Crystal & Space group & System & Theory & Remark & Calculated E$_{gap}$ [eV] & measured \\
\hline
MgZnAsCl & P3m1 & - & hybrid DFT (HSE06) & - & 0.39 & - \\
ordered Sn$_{0.25}$Si$_{0.25}$Ge$_{0.5}$O$_{2}$ & No. 12 & ordering with C2/m symmetry, 33% of pairs unlike & HSE06@PBE & - & 3.58 & - \\
SnS & Pnma & -1.6% biaxial strain in the (010) plane & hybrid DFT (HSE06) & - & 1.12 & unstrained SnS (orthorhombic (GeS-type, Pnma)): band gap 1.16 eV (single crystal, 20 K, x-polarised optical absorption) \\
ordered In$_{0.5}$Ga$_{1.5}$O$_{3}$ & No. 8 & +2.25% uniaxial strain parallel to [010] & HSE06@PBE & - & 3.18 & In0.5Ga1.5O3 (alloy): band gap 4.55 eV (PLD film) \\
GeBiSbS4 & - & sheet & DFT (LDA) & doubtful: the gap is so narrow that the bands may be crossed or inverted & 0.03 & - \\
alpha-CsPbI3 & Pm-3m & at 2 GPa & GW (G0W0@PBE) & - & 1.87 & - \\
ordered Hf$_{0.4}$Zr$_{0.6}$O$_{2}$ & No. 166 & +1.5% biaxial strain parallel to (11$\bar{2}$0) & DFT (PBE) & - & 3.23 & - \\
RuGa$_{3}$ & No. 136 & - & vdW-DF-cx & - & 0.36 & - \\